tetragonal lithium indium oxide, (001) plane strained biaxially by -3.6%
functional: PET-MAD-S 1.6 (machine-learned potential)
remark: without LO-TO splitting
top zone-centre optical mode: 668 1/cm

silica (SiO2) (I4_1/amd, #141)
functional: PBE
computed bandgap: 5.76 eV
measured: SiO2 (quartz, P3121): band gap = 9.0 eV (approximate)

orthorhombic perovskite potassium niobate
functional: GW (G0W0 from PBE)
computed direct band gap: 4.063 eV

strontium titanate (SrTiO3) (P4mm, #99)
functional: PBEsol
computed direct band gap: 2.247 eV
measured: SrTiO3 (perovskite, Pm-3m): smallest direct gap = 3.75 eV (ellipsometry)

GeSi2C2Sn (Cm, #8), +1% axial strain in the [010] direction
functional: PBEsol
cell volume per atom: 15.2 Å3/atom

AlTaO4 (Cmmm), at 3 GPa
functional: PBEsol
remark: without LO-TO splitting
top zone-centre optical mode: 858 1/cm

Zn2CoTi (Fm-3m, #225)
functional: PBEsol
ρ_calc: 7.745 g/cm3
average nearest-neighbour interatomic distance: 2.548 Å
a: 5.884 Å
mean bond length between the Co site and its 8 nearest neighbours: 2.548 Å

SnPbSeTe (P4/mmm, #123), +1% axial strain in the [110] direction
functional: PBEsol
cell volume per atom: 30.4 Å3/atom

FeIrCTe (Pmn2_1, #31)
functional: revPBE
DOS within ~0.2 eV of EF: 0.577 states/eV per atom
largest on-site spin moment: 1.829 μB

AlYN2 (P4/mmm, #123)
functional: PBEsol
Debye characteristic temperature from elastic data: 759.3 K

K3ClI2 (P-3m1)
functional: MACE-MPA-0 (machine-learned potential)
formation energy from the elements: -1.76 eV atom⁻¹

sodium tetrafluoroaurate (NaAuF4) (I4/mcm, #140), +2% (110) biaxial strain, out-of-plane dimension fixed
functional: PBEsol
remark: doubtful
effective mass of electrons: 2.64 m0

Sn3GeSi2N8 (Pm), +2% biaxial strain in the (001) plane, other dimensions held
functional: PBE
remark: doubtful
harmonic average of the effective mass of holes over crystal directions: 2.068 m0

ScN (F-43m), on the lattice of InN
functional: MACE-MPA-0 (machine-learned potential)
bulk modulus K: 91 GPa
measured: ScN (Fm-3m): bulk modulus = 221 GPa (powder, synchrotron XRD in a diamond anvil cell to 53.9 GPa)

SnHfO4 (P-4m2, #115)
functional: GLLB-SC
computed bandgap: 3.71 eV

Sn3NbS2Se6 (P3m1, #156)
functional: PBE+D3(BJ)
DOS within ~0.4 eV of EF: 0.250 states/eV per atom